Simulation summary

InTiTe<sub>2</sub> (space group P4/mmm) / SCAN / near-Fermi-level density of states (DOS, window half-width ≈ 0.2 eV) 0.394 states/eV per atom / average electron speed at the Fermi level 6.326 10⁵ m/s / spin polarization P close to the Fermi level 38.91 % / maximum local spin moment 1.622 μB
Pb<sub>5</sub>Se<sub>2</sub>S<sub>2</sub>Te (space group Immm) / GAM (remark: doubtful) / m<sub>e</sub>* 0.18 m₀
A15 V<sub>3</sub>Ge / LDA / near-Fermi-level density of states (DOS, window half-width ≈ 0.2 eV) 1.558 states/eV per atom
Zr<sub>5</sub>Al<sub>2</sub>C<sub>2</sub>N (space group R-3m) / r2SCAN+rVV10 (remark: doubtful: it includes the strain energy of another functional's geometry) / formation energy per atom -1.05 eV atom⁻¹
Ge<sub>7</sub>Si (space group P-4m2), -0.8% (001) biaxial strain / Tersoff (force field) / volume 22.0 A^3/atom
RePt<sub>3</sub>O<sub>6</sub> (space group Cmmm) / PBEsol / min. optical phonon freq. at Γ (imag. as negative) 111.9 1/cm
Mo2WVSe5Te3 (space group Pm) / r2SCAN+D3(BJ) / lattice parameter a 5.873 angstrom / lattice parameter b 3.391 angstrom / c lattice constant 13.46 angstrom / theoretical density 7.458 g cm⁻³ / average nearest-neighbor distance 2.554 angstrom / β (conventional cell) 90.35 °
CsAuF6 (space group R-3) / HSE06 / formation energy per atom -1.55 eV atom⁻¹
Cu<sub>3</sub>Sn<sub>2</sub>Sb (space group P4/mmm) / PET-OMat-S (machine-learned potential) / volume 19.0 A^3/atom
Y<sub>2</sub>Sc<sub>2</sub>O (space group P4/mmm), external pressure of 4 GPa / r2SCAN / calculated band gap 0.00 eV
Ba<sub>3</sub>SrFe<sub>2</sub>Se<sub>9</sub> (space group P3m1) / r2SCAN (remark: not the ground state) / total magnetic moment per atom 0.00 μB per atom
AuAl (space group P2<sub>1</sub>/m), under uniaxial strain of +1% in the [001] direction / HISS / calculated band gap 0.00 eV; vs experiment: unstrained AuAl (monoclinic B31, P21/m): band gap = 0 eV (metallic, no gap)
CoFe (space group C2/m), +3% biaxial strain in the (001) plane / PBEsol / volume 10.2 A^3/atom; vs experiment: unstrained CoFe (Pm-3m): volume = 11.66 Å³/atom (diffraction)
Pd<sub>7</sub>PbSb<sub>2</sub> (space group Fmmm) / PET-OMat-S (machine-learned potential) (remark: without LO-TO splitting) / highest Γ-point phonon frequency 191 1/cm
Ca2CrO3Br (space group P4/nmm) / PET-OMat-S+D3(BJ) (machine-learned potential) (remark: not the ground state) / volume 15.3 A^3/atom
Sc<sub>2</sub>BiSe (space group R3m) / HSE06 / near-Fermi-level density of states (DOS, window half-width ≈ 0.2 eV) 0.439 states/eV per atom / average electron speed at the Fermi level 4.486 10⁵ m/s